First-principles data

ordered Mg$_{0.75}$Zn$_{0.25}$O (space group P4/mmm, no. 123) was studied in HSE06@PBE, where its computed smallest direct gap equals 5.271 eV.
ordered Cd$_{0.5}$Zn$_{0.5}$S (space group P$\bar{4}$m2, no. 115) (under uniaxial strain of -4.5% in the [100] direction) was studied in PBE+D3, where its computed smallest direct gap equals 1.306 eV.
GaSb$_4$As$_5$ (space group Cm, no. 8) was studied in BLYP, where its computed smallest direct gap equals 0.831 eV.
LuB$_3$O$_6$ (space group C2, no. 5) was studied in DFT (r2SCAN), where its computed smallest direct gap equals 5.731 eV.
ordered Si$_{0.5}$Ge$_{0.5}$ (space group Cm, no. 8) (under uniaxial strain of -3% in the [100] direction) was studied in DFT (PBEsol) (remark: doubtful: the gap is so narrow that the bands may be crossed or inverted), where its computed smallest direct gap equals 0.238 eV.
Within PBE0@PBE, KAgGeF6 (space group F-43m) is found to have a computed smallest direct gap of 5.132 eV.
Within DFT (PBEsol), alumotantite (AlTaO$_4$) (under uniaxial strain of +1% in the [010] direction) is found to have a computed smallest direct gap of 3.294 eV.
Within DFT (r2SCAN), cubic GaSb (under uniaxial strain of +2% in the [001] direction) is found to have a computed smallest direct gap of 0.374 eV. Experiment gives unstrained GaSb (F-43m) a band gap of 0.73 eV (298 K).
AgGaS$_2$ (space group P$\bar{4}$m2, no. 115) was studied in DFT (r2SCAN), where its computed smallest direct gap equals 1.117 eV. Measurements on AgGaS2 (I-42d) find a band gap of 2.73 eV.
C (space group Fd-3m) was studied in DFT (r2SCAN), where its computed smallest direct gap equals 5.848 eV. In experiments on C (Fd-3m), the smallest direct gap is 7.02 eV (diamond, single crystal, 295 K, reflectance).
rutile MgF$_2$ (space group P4$_2$/mnm, no. 136) was studied in PBEsol+D3(BJ)-ATM, where its computed smallest direct gap equals 6.988 eV. In the lab, MgF2 (P42/mnm) shows a band gap of 12.2 eV.
Within DFT-LDA, BiSbS$_3$ (space group Cm, no. 8) is found to have a computed smallest direct gap of 0.559 eV.
InAl$_2$N$_3$ (space group Cmc2$_1$, no. 36) was studied in r2SCAN+rVV10, where its computed smallest direct gap equals 1.945 eV.
Within HSE06@PBE, β-GaSe is found to have a computed smallest direct gap of 1.600 eV. Experimentally, it has a smallest direct gap of 1.97 eV (powder, diffuse reflectance).
Cs2LiInCl6 (space group P4/mmm) (+1.6% biaxial strain in the (001) plane, other dimensions held) was studied in HSE06@PBE, where its computed smallest direct gap equals 2.591 eV.
α-SnSe ((100) biaxial strain, ε = +1.2%) was studied in rev-vdW-DF2, where its computed smallest direct gap equals 0.796 eV. When unstrained SnSe (orthorhombic layered Pmcn, Pnma) is measured, the smallest direct gap is 1.05 eV (300 K, polarised white-light reflection/transmission).
ordered Sc$_{0.5}$In$_{0.5}$N (space group Pm, no. 6) (under uniaxial strain of -1.5% in the [100] direction) was studied in LDA (VWN), where its computed smallest direct gap equals 1.453 eV.
InGa$_3$Al$_2$N$_6$ (space group P3m1, no. 156) (+2% biaxial (11$\bar{2}$0) strain at constant perpendicular cell length) was studied in HSE06@PBE, where its computed smallest direct gap equals 1.943 eV.
ordered In$_{1.5}$Ga$_{0.5}$O$_3$ (space group R3, no. 146) ([11$\bar{2}$0]–[0001] shear strain: +3%) was studied in DFT (PBE), where its computed smallest direct gap equals 1.245 eV.
KSb$_2$ (space group C2/m, no. 12) (in the RbSb$_2$ lattice) was studied in DFT (r2SCAN), where its computed smallest direct gap equals 0.961 eV.
Within GLLB-SC, HfGeSi$_4$N$_8$ (space group I$\bar{4}$, no. 82) (under uniaxial strain of +1% in the [001] direction) is found to have a computed smallest direct gap of 4.202 eV.
Within HSE06@PBE, ordered Ge$_{0.5}$Si$_{0.5}$N (space group R3m, no. 160) is found to have a computed smallest direct gap of 2.951 eV.
AgCd$_2$AlS$_4$ (space group Pmn2$_1$, no. 31) ((001) biaxial strain, ε = +3%) was studied in GLLB-SC, where its computed smallest direct gap equals 3.009 eV.
ordered WS$_{1.5}$Se$_{0.5}$ (space group P3m1, no. 156) was studied in DFT (PBE), where its computed smallest direct gap equals 1.462 eV.